We ran HSE06 on cubic RuMoTi2 (Fm-3m) and found that its volume is 14.8 Å³ per atom.

When monoclinic Hg4SSe3 (Cm) is calculated with Stillinger-Weber (force field), the volume is 27.3 Å³ per atom.

We ran r²SCAN on monoclinic SnPb2BeTe4 (P2/m) and found that its volume is 30.3 Å³ per atom.

In experiments on C2H2O4 (P21/c) at ambient pressure, the volume is 9.57 Å³/atom (156 K, diffraction). When C2H2O4 (P21/c) (at 2 GPa) is calculated with HSE06+D3(BJ), the volume is 8.7 Å³ per atom.

We ran r²SCAN on orthorhombic Al9Nb2Ti (Fmmm) (at 10 gigapascals) and found that its volume is 14.7 Å³ per atom.

When hexagonal ScHf2N (P6_3/mmc) (uniaxial strain ε = +2.4% along [11-20]) is calculated with r²SCAN, the volume is 17.9 Å³ per atom.

We ran PET-OMat-S+D3(BJ) (machine-learned potential) on tetragonal HgAgCsSe2 (I-4m2) and found that its volume is 28.4 Å³ per atom.

We ran HSE12s on orthorhombic Sn3Si2 (Imm2) (uniaxial strain ε = +1% along [010]) and found that its volume is 28.6 Å³ per atom.

We ran r²SCAN on SrHfV2O8 (C2/m) (+0.75% uniaxial strain along [001]) and found that its volume is 15.4 Å³ per atom.

Experiment gives unstrained Mo (Im-3m) a volume of 15.58 Å³/atom (diffraction). When Mo (Im-3m) (+1% uniaxial strain along [110]) is calculated with LDA, the volume is 15.2 Å³ per atom.

When trigonal Mg4STe3 (P3m1) is calculated with PBEsol, the volume is 30.4 Å³ per atom.

When Ga4SiGe3O14 (R-3m) is calculated with r²SCAN, the volume is 9.4 Å³ per atom.

We ran HSE06 on rhombohedral SrCaNF (R3m) and found that its volume is 17.9 Å³ per atom.

We ran r2SCAN50 on rhombohedral Al5P3Sb2 (R3m) and found that its volume is 23.2 Å³ per atom.

We ran PBEsol on orthorhombic HgMgO2 (Pmmn) and found that its volume is 12.3 Å³ per atom.

When TiCr2CN2 (P3m1) is calculated with PET-OMat-S (machine-learned potential), the volume is 8.6 Å³ per atom.